Simulation summary

formula, symmetry, theory, B_0 [GPa], expt.
TaMoRu3Ag3, "P-6m2, No. 187", PBEsol, 238, -
Mg2SiSe4, "Fd-3m, No. 227", PBEsol, 64, -
Nb3Mo, "Fm-3m, No. 225", PBEsol, 206, "Nb0.75Mo0.25 (alloy, Im-3m): bulk modulus = 188.8 GPa (298 K, ultrasonic pulse superposition)"
RbScZnBrCl5, "P1, No. 1", SevenNet-l3i5+D3(BJ) (machine-learned potential), 19, -
SnBr2I2, C2/c, SevenNet-0+D3(BJ) (machine-learned potential), 9, -
CaYZn2Ge2, P-3m1, HSE06, 64, -
MgCu5, "P-62m, No. 189", EAM (force field), 104, -
CdZn4Se4Te, "R3m, No. 160", SevenNet-l3i5 (machine-learned potential), 50, -
Sc3In3Sn2GeAl3, "P-1, No. 2", PBEsol, 76, -
ZrAgZn2, "Fm-3m, No. 225", LDA, 132, -
Sn2Pt2S3Se5, "Pm, No. 6", r2SCAN+rVV10, 35, -
Sc3SbBi2, "P-3m1, No. 164", HSE06, 67, -
Li2SrTiO4, I-42m, BEEF-vdW, 75, -
Ba3Rh6ZnCd2, "C2/m, No. 12", PET-OMat-S (machine-learned potential), 59, -
K2SnTeO6, R3, PBEsol, 68, -
H2AlI5, "P1, No. 1", LDA, 11, -
CaLaIrIn, "Amm2, No. 38", HSE06, 56, -
Sr3YO, "Pm-3m, No. 221", PBEsol, 31, -
Ti3Rh2CoAl3, "P-62m, No. 189", MACE-MPA-0 (machine-learned potential), 160, -
Ta5Nb, "P4/mmm, No. 123", HSE06, 200, -
CaZrBi2, "R-3m, No. 166", PBEsol, 54, -
SrSi2, "P6_3/mmc, No. 194", PET-OMat-S (machine-learned potential), 52, "SrSi2 (SrSi2 type, P4332): bulk modulus = 50.3 GPa"
Sr2SiO4, "Fddd, No. 70", MACE-MPA-0 (machine-learned potential), 84, -
MgLa2Y, P4mm, PBEsol, 34, -
SrAg2Zn, "R-3m, No. 166", PBEsol, 46, -
Sr2PdAg, "R3m, No. 160", HSE06, 23, -
Cd6SSe2Te3, "P3m1, No. 156", PBEsol, 46, -
In4NPAs2, "P-42m, No. 111", HSE06, 74, -
IrRh7, Fm-3m, HSE06, 308, -
RbCsCd2As2, "P-3m1, No. 164", HSE06, 27, -
SrTbZn2Ga2, P-3m1, PBEsol, 55, -
Ca4BiTe2Br, "I4/mmm, No. 139", PET-OMat-S (machine-learned potential), 32, -